Computed values

Q: What does PBE+D3(BJ) give for intermetallic Li<sub>3</sub>Ag (Fm-3m)?
A: The density of states within about 0.2 eV of the Fermi energy is 0.356 states/eV per atom, the average Fermi velocity is 7.764 10⁵ m/s, the G<sub>VRH</sub> is 9.59 GPa, the VRH-averaged elastic modulus E is 26.13 GPa, the ΔE (vs. P63/mmc phase) is -8.07 meV/atom and the ν<sub>VRH</sub> is 0.362.

Task: estimate the LDA (VWN) result for intermetallic RhPt<sub>2</sub> (Immm).
Answer: density of states within about 0.2 eV of the Fermi energy 1.979 states/eV per atom and average Fermi velocity 3.463 10⁵ m/s

Q: What does DFT (r2SCAN) give for intermetallic NiAgCu<sub>2</sub> (P2<sub>1</sub>/m) ((010) plane strained biaxially by -2%)?
A: The density of states within about 0.2 eV of the Fermi energy is 0.444 states/eV per atom.

Task: estimate the DFT-PBE result for intermetallic Ru<sub>3</sub>Co<sub>2</sub> (P-3m1).
Answer: density of states within about 0.2 eV of the Fermi energy 1.456 states/eV per atom, spin polarization ratio near the Fermi energy -30.65 % and largest local magnetic moment (spin contribution) 1.036 μB

Task: estimate the MS2 result for CuBiTe2 (P3m1).
Answer: density of states within about 0.2 eV of the Fermi energy 0.327 states/eV per atom

Task: estimate the WC result for NiS (nickel monosulfide) (R3m) (same cell size and shape as NiSe).
Answer: density of states within about 0.2 eV of the Fermi energy 0.625 states/eV per atom

Task: estimate the SCAN result for rock-salt AgF (Fm-3m) (remark: doubtful).
Answer: density of states within about 0.2 eV of the Fermi energy 0.107 states/eV per atom

Task: estimate the DFT-PBE result for body-centered cubic vanadium metal.
Answer: density of states within about 0.2 eV of the Fermi energy 1.778 states/eV per atom, average Fermi velocity 3.917 10⁵ m/s, direction-averaged Drude plasma frequency 8.072 eV and orientationally averaged ρλ figure of merit 3.506 10⁻¹⁶ Ω m²
As measured, V (Im-3m) has a plasma energy of 5.29 eV (from infrared Drude fit, optical).

Q: What does DFT-PBEsol give for intermetallic MnSn (P2<sub>1</sub>3) (same cell size and shape as MnGe) (remark: doubtful)?
A: The density of states within about 0.2 eV of the Fermi energy is 0.844 states/eV per atom.

Task: estimate the revPBE result for the platinum nickel silicide PtNi<sub>3</sub>Si<sub>4</sub> (Pm) (-1.5% equibiaxial strain in (001), other strain components zero).
Answer: density of states within about 0.2 eV of the Fermi energy 0.293 states/eV per atom, strain energy E<sub>s</sub> 7.693 meV/atom and average of the two in-plane principal stresses (tension taken as positive) -6.507 GPa

Task: estimate the DFT (r2SCAN) result for intermetallic CoFe (R-3m).
Answer: density of states within about 0.2 eV of the Fermi energy 0.732 states/eV per atom, average Fermi velocity 3.650 10⁵ m/s, spin polarization ratio near the Fermi energy -66.70 % and largest local magnetic moment (spin contribution) 2.714 μB
Experimentally, CoFe (Pm-3m) has an ordered moment of 2.9 μB (for Fe, ordered alloy, neutron diffraction and magnetometer).

Q: What does DFT (r2SCAN) give for Hf<sub>2</sub>TiN<sub>2</sub>O (I4/mmm)?
A: The density of states within about 0.2 eV of the Fermi energy is 0.460 states/eV per atom.

Task: estimate the DFT (LDA) result for CuGaS<sub>2</sub> (copper gallium disulfide) (P4/mmm) (-2.4% uniaxial deformation along [001]).
Answer: density of states within about 0.2 eV of the Fermi energy 0.343 states/eV per atom, average Fermi velocity 7.340 10⁵ m/s, strain energy E<sub>s</sub> 6.067 meV/atom and uniaxial normal stress (compression negative) -5.621 GPa

Task: estimate the RPBE result for the tin selenide Sn<sub>3</sub>Se<sub>2</sub> (P2<sub>1</sub>/m).
Answer: density of states within about 0.2 eV of the Fermi energy 0.213 states/eV per atom

Task: estimate the rSCAN result for SrSi2 (P-3m1) (on the lattice of CaSi2).
Answer: density of states within about 0.2 eV of the Fermi energy 0.197 states/eV per atom and average Fermi velocity 6.527 10⁵ m/s

Q: What does DFT (LDA) give for LaCrGe3 (P63/mmc)?
A: The density of states within about 0.2 eV of the Fermi energy is 0.373 states/eV per atom, the spin polarization ratio near the Fermi energy is -46.34 % and the largest local magnetic moment (spin contribution) is 1.236 μB.
In the lab, it shows an ordered moment of 1.22 μB (hexagonal BaNiO3-type, for Cr, neutron diffraction).

Task: estimate the DFT (r2SCAN) result for Zr<sub>2</sub>CSi (Pmmn).
Answer: density of states within about 0.2 eV of the Fermi energy 0.233 states/eV per atom

Task: estimate the LAK result for intermetallic LaPt<sub>5</sub> (P6/mmm) (remark: doubtful).
Answer: density of states within about 0.2 eV of the Fermi energy 0.630 states/eV per atom

Q: What does DFT (r2SCAN) give for the titanium platinum silicide TiPt<sub>3</sub>Si<sub>4</sub> (Pm) ((001) plane strained biaxially by -2.25%) (remark: doubtful: the average over energy may be far from the value at the Fermi level itself, and can even change the other way)?
A: The density of states within about 0.2 eV of the Fermi energy is 0.503 states/eV per atom.

Task: estimate the DFT-PBEsol result for MoReSe<sub>3</sub>Te (P3m1) (under 6 GPa pressure).
Answer: density of states within about 0.2 eV of the Fermi energy 0.542 states/eV per atom, spin polarization ratio near the Fermi energy 9.78 % and largest local magnetic moment (spin contribution) 0.298 μB

Q: What does DFT-PBEsol give for intermetallic MnFeNi (P3m1)?
A: The density of states within about 0.2 eV of the Fermi energy is 1.267 states/eV per atom and the average Fermi velocity is 2.808 10⁵ m/s.

Q: What does r2SCAN+rVV10 give for intermetallic W<sub>2</sub>Ta<sub>3</sub> (Fmmm) (same cell size and shape as W<sub>2</sub>Mo<sub>3</sub>)?
A: The density of states within about 0.2 eV of the Fermi energy is 0.731 states/eV per atom.

Task: estimate the WC+SOC result for intermetallic InSn (P3m1).
Answer: density of states within about 0.2 eV of the Fermi energy 0.489 states/eV per atom and average Fermi velocity 9.455 10⁵ m/s

Task: estimate the revPBE result for B2 ZnY (Pm-3m).
Answer: density of states within about 0.2 eV of the Fermi energy 1.127 states/eV per atom and average Fermi velocity 3.047 10⁵ m/s

Q: What does PBEsol+U give for La2TiFeO6 (Fm-3m)?
A: The density of states within about 0.2 eV of the Fermi energy is 0.268 states/eV per atom, the spin polarization ratio near the Fermi energy is -90.04 % and the largest local magnetic moment (spin contribution) is 4.116 μB.

Task: estimate the DFT (r2SCAN) result for GeSiCSn (P3m1).
Answer: density of states within about 0.2 eV of the Fermi energy 0.405 states/eV per atom and average Fermi velocity 7.928 10⁵ m/s

Task: estimate the GFN1-xTB (tight binding) result for Si<sub>5</sub>Ge<sub>4</sub>Sn (R3m) ((0001) plane strained biaxially by -0.8%).
Answer: density of states within about 0.2 eV of the Fermi energy 0.089 states/eV per atom, strain energy E<sub>s</sub> 1.435 meV/atom and average of the two in-plane principal stresses (tension taken as positive) -1.153 GPa

Task: estimate the r2SCAN+D3(BJ) result for Li<sub>2</sub>H<sub>2</sub>PCl (Amm2).
Answer: density of states within about 0.2 eV of the Fermi energy 0.089 states/eV per atom

Task: estimate the DFT-PBE result for SbTaAs2Cl2 (P3m1) (at 2 GPa).
Answer: density of states within about 0.2 eV of the Fermi energy 0.758 states/eV per atom

Q: What does DFT-PBEsol give for the mercury lead oxide HgPbO<sub>3</sub> (R32) (remark: doubtful)?
A: The density of states within about 0.2 eV of the Fermi energy is 0.167 states/eV per atom.

Task: estimate the DFT-PBE result for the hafnium titanium nitride Hf<sub>2</sub>Ti<sub>3</sub>N<sub>5</sub> (I4/mmm) (+3.6% uniaxial deformation along [001]).
Answer: density of states within about 0.2 eV of the Fermi energy 0.405 states/eV per atom, strain energy E<sub>s</sub> 17.38 meV/atom and uniaxial normal stress (compression negative) 13.50 GPa

Q: What does DFT (r2SCAN) give for TiAl3-type TaGa<sub>3</sub> (under 6 GPa pressure)?
A: The density of states within about 0.2 eV of the Fermi energy is 0.138 states/eV per atom.